First-principles data

## TiMoN2O2 (C2/m), -0.5% biaxial strain in the (010) plane
PBEsol results
volume: 12.3 Å³ per atom

## intermetallic NaCuSn (P63/mmc, No. 194)
PBE results
volume: 20.3 Å³ per atom

## ordered Sn0.5Si0.5O2 (Pnc2, No. 30)
PBE0 results
calculated smallest direct gap: 4.659 eV

## Mo2S2SeTe, 2D sheet
PBE results
hole mass (harmonic mean over directions): 5.896 m_e

## tungstia (Pm-3m, No. 221), uniaxially strained by -1% along [001]
PBE results
energy relative to the unstrained cell: 2.840 meV/atom
uniaxial stress, positive in tension: -6.362 GPa

## tetragonal strontium tin oxide (I4/mcm, No. 140), uniaxially strained by +2.25% along [001]
HSE06@PBE results
calculated band gap: 3.37 eV
observed: unstrained SrSnO3 (Pnma): band gap 4.0 eV (approximate value)

## strontium calcium lead oxide SrCaPb2O6 (I-42m, No. 121)
MACE-MPA-0 (machine-learned potential) results
lowest optical phonon at the zone centre (negative if imaginary): -163.1 cm⁻¹

## CoPt2NiAl4 (I4mm)
optB88-vdW results
density of states within about 0.2 eV of the Fermi level: 0.432 states/eV per atom
spin polarisation near the Fermi level: 7.90 %
largest spin moment on one atom: 0.480 μB

## intermetallic MnFe2Pt4Ni5 (Pmm2, No. 25)
PBEsol results
density of states within about 0.4 eV of the Fermi level: 0.864 states/eV per atom
spin polarisation near the Fermi level: -31.25 %
largest spin moment on one atom: 3.446 μB

## InGaAlN3 (P3m1)
PBEsol results
lattice constant a: 3.266 Å
lattice constant c: 16.08 Å
density: 5.668 g/cm³
mean distance to the nearest neighbour: 1.947 Å
shortest distance from Ga to its first shell of neighbours: 1.921 Å
longest distance from Ga to its first shell of neighbours: 1.986 Å

## indium(II) telluride (R3m, No. 160), at 1.5 GPa
PBE+D3(BJ) results
calculated smallest direct gap: 0.389 eV
observed: InTe (tetragonal TlSe-type, I4/mcm) at ambient pressure: band gap 0.4 eV (77 K, scanning tunnelling spectroscopy)

## K2AuSbCl6 (Fm-3m)
r2SCAN results
formation energy: -1.27 eV per atom

## IrRhCo2 (Cm)
PET-OMat-S (machine-learned potential) results
shear modulus (Hill average): 123.4 GPa
Young's modulus (Hill average): 288.6 GPa
Poisson's ratio (Hill average): 0.169
longitudinal speed of sound in a polycrystal: 4.771 km/s
transverse speed of sound in a polycrystal: 3.011 km/s
elastic Debye temperature: 424.0 K

## C5Si4Zr (P3m1, No. 156)
GFN1-xTB (tight binding) results
calculated smallest direct gap: 1.222 eV

## barium tungsten antimonide BaWSb2 (I4/mmm, No. 139)
PBE results
remark: doubtful: it includes the strain energy of another functional's geometry
formation energy: -0.20 eV per atom

## HfTiV2S8 (Cmm2)
r2SCAN results
density of states within about 0.4 eV of the Fermi level: 0.411 states/eV per atom
spin polarisation near the Fermi level: 86.72 %
largest spin moment on one atom: 1.457 μB

## lithium chromium indium fluoride LiCr2InF8 (I422, No. 97), (001) biaxial strain, ε = -2.4%
CHGNet 0.3.0 (machine-learned potential) results
energy relative to the unstrained cell: 5.509 meV/atom
mean in-plane stress, positive in tension: -2.936 GPa

## cobalt lead sulfide CoPb3S4 (Cmmm, No. 65)
PBEsol results
remark: not the ground state
net magnetic moment: 0.34 μB per atom

## ordered Sc0.6In0.4N (R-3m, No. 166), (0001) biaxial strain, ε = +2.4%
PBEsol results
mean electron effective mass: 0.65 electron masses

## titanium iridium palladium silicide Ti2IrPdSi4 (Pm, No. 6), (001) biaxial strain, ε = +3%
r2SCAN results
density of states within about 0.2 eV of the Fermi level: 0.498 states/eV per atom
energy relative to the unstrained cell: 7.753 meV/atom
mean in-plane stress, positive in tension: 2.296 GPa

## ordered Sc0.75In0.25N (R-3m, No. 166), uniaxially strained by -3% along [0001]
PET-MAD-S 1.6 (machine-learned potential) results
energy relative to the unstrained cell: 11.98 meV/atom
uniaxial stress, positive in tension: -11.15 GPa

## hexagonal lanthanum sesquioxide, +4.5% shear deformation between [1-100] and [11-20]
PBEsol results
energy relative to the unstrained cell: 4.338 meV/atom
shear stress: 1.931 GPa

## Zr3HfO8 (C2/c)
HSE06 results
remark: doubtful: it includes the strain energy of another functional's geometry
energy relative to the P-4m2 order: -0.347 meV/atom

## HfSSe (R3m, No. 160)
PBEsol results
volume: 23.5 Å³ per atom

## scandium gallium aluminum nitride ScGa4Al3N8 (Pm, No. 6)
LDA results
hole mass (harmonic mean over directions): 0.783 m_e

## sodium aluminum dioxide (Fd-3m, No. 227)
PBEsol results
density: 2.147 g/cm³
mean distance to the nearest neighbour: 2.121 Å
lattice constant a: 7.975 Å
mean distance from the Na site to its 20 nearest neighbours: 3.365 Å
observed: NaAlO2 (Pna21): density 2.69 g/cm³

## GeSi7C8 (R3m), +1.6% biaxial strain in the (0001) plane, other dimensions held
GFN1-xTB (tight binding) results
mean electron effective mass: 0.58 electron masses

## tin tungsten oxide SnWO5 (I4mm, No. 107), at 12 GPa
r2SCAN results
calculated smallest direct gap: 2.766 eV

## GeO4Ti (P-4m2, No. 115), keeping the HfGeO4 lattice
LDA results
calculated band gap: 1.08 eV

## thorium palladium silicide ThPd2Si2 (I4/mmm, No. 139), (001) biaxial strain, ε = +2.4%
SevenNet-l3i5 (machine-learned potential) results
energy relative to the unstrained cell: 9.279 meV/atom
mean in-plane stress, positive in tension: 3.260 GPa

## S2TeZn3 (I-4m2, No. 119), -4.5% (001) biaxial strain, out-of-plane dimension fixed
PBE results
lowest optical phonon at the zone centre (negative if imaginary): 50.79 cm⁻¹

## strontium hafnium zirconium oxide Sr3Hf2ZrO9 (P4/mmm, No. 123), (001) biaxial strain, ε = +1.5%
r2SCAN results
strain normal to the (001) plane: -0.634 %